## B6 La1 (Pm-3m, no. 221)
r2SCAN0 results
calculated band gap: 0.00 eV

## Cd1 S4 Sc2 (Fd-3m, no. 227), geometry optimized with r2SCAN
G₀W₀@r2SCAN results
calculated band gap: 2.56 eV
experiment: band gap = 2.3 eV (spinel)

## antifluorite Rb2S (Fm-3m, no. 225)
vdW-DF2 results
calculated band gap: 1.52 eV

## NaAl11O17 (P63/mmc)
vdW-DF-cx results
calculated band gap: 4.63 eV
experiment: band gap = 6.0 eV (β-alumina)

## La2 O6 S1 (C2/c, no. 15)
MS2 results
calculated band gap: 5.25 eV
experiment: band gap = 5.3 eV (monoclinic)

## γ-InSe
HSE06+D3 results
calculated band gap: 1.13 eV
experiment: band gap = 1.26 eV (γ, single crystal, 300 K, direct)

## Cu12Sb4S13 (I-43m), on the r2SCAN structure
hybrid DFT (HSE06) results
calculated band gap: 0.00 eV

## CeMoO4Cl (Pc)
HSE06+D3 results
remark: D3 may have made this false
calculated band gap: 2.71 eV

## Cs1 Te3 Tm1 Zn1 (Cmcm, no. 63)
r2SCANh results
remark: 4f levels left out
calculated band gap: 2.28 eV

## hausmannite (Mn3O4), cell and ions relaxed in r2SCAN+U
B3LYP results
calculated band gap: 3.04 eV

## xenotime TmPO4
r2SCANh results
remark: 4f levels left out
calculated band gap: 7.99 eV

## Ba2 O15 P5 Rb1 (Pc, no. 7), geometry optimized with r2SCAN
LC-ωPBE results
calculated band gap: 12.82 eV

## calcite-type ZnCO3
revPBE+D3 results
calculated band gap: 3.74 eV

## Bi2 Cd1 S4 (C2/m, no. 12), geometry: r2SCAN-rVV10
LC-ωPBE results
calculated band gap: 6.24 eV

## orthorhombic AgNbO3 (Pbcm, no. 57)
DFT (r2SCAN) results
calculated band gap: 2.09 eV
experiment: optical gap = 2.8 eV (roughly, at an unstated temperature, by optical absorption, on a polycrystal)

## beta-Ga2Se3 (Cc, no. 9)
r2SCAN+D3 results
calculated band gap: 1.67 eV
experiment: band gap = 2.04 eV (β, 77 K, indirect, electroabsorption)